Formula & Symmetry & System & experiment & Method & Result \\
\hline
Ga6P2As3Sb & P3m1 & - & - & r2SCAN & energy of formation -0.03 eV per atom \\
monoclinic TiTaAl6 & C2/m, #12 & ε_biax = +1% in the (001) plane & - & PET-OMat-S (machine-learned potential) & energy relative to the unstrained cell 2.134 meV/atom; mean in-plane stress, positive in tension 2.168 GPa \\
B1 GeC & - & - & - & GFN1-xTB (tight binding) & volume 10.6 Å³ per atom \\
rhombohedral LuInGa2O6 & R3, #146 & - & - & SCAN & calculated band gap 3.15 eV \\
orthorhombic Cu2In & Amm2, #38 & - & - & PET-OMat-S (machine-learned potential) & volume 15.6 Å³ per atom \\
tetragonal Hf2TiO6 & I4/mmm, #139 & under 8 GPa pressure & - & PBE & calculated band gap 1.56 eV \\
hexagonal HgS & P6_3mc, #186 & under +1.12% shear between [11-20] and [1-100] & - & Stillinger-Weber (force field) & energy relative to the unstrained cell 0.248 meV/atom; shear stress 0.302 GPa \\
rhombohedral ZnSnO3 & R32, #155 & - & ZnSnO3 (R-3): optical gap 3.7 eV (at an unstated temperature, by optical absorption) & PBE & calculated band gap 1.20 eV \\
hexagonal PbBr2 & P6_3mc, #186 & - & PbBr2 (Pnma): band gap 4.23 eV (from exciton spectrum) & GW (G0W0 from PBEsol) & calculated smallest direct gap 3.631 eV \\
hcp Al & P63/mmc & -1.6% biaxial strain in the (0001) plane & - & MEAM (force field) & lowest optical phonon at the zone centre (negative if imaginary) 117.6 cm⁻¹ \\
wurtzite AlN & P6_3mc, #186 & under +3.6% shear between [0001] and [1-100] & unstrained AlN (wurtzite, P63mc): band gap 6.1 eV (0 K) & GW (G0W0 from LDA) & calculated band gap 5.63 eV \\
Ta2O5 & Pmm2 & +1.5% shear strain between [001] and [100] & - & optB88-vdW & mean electron mass 0.57 electron masses \\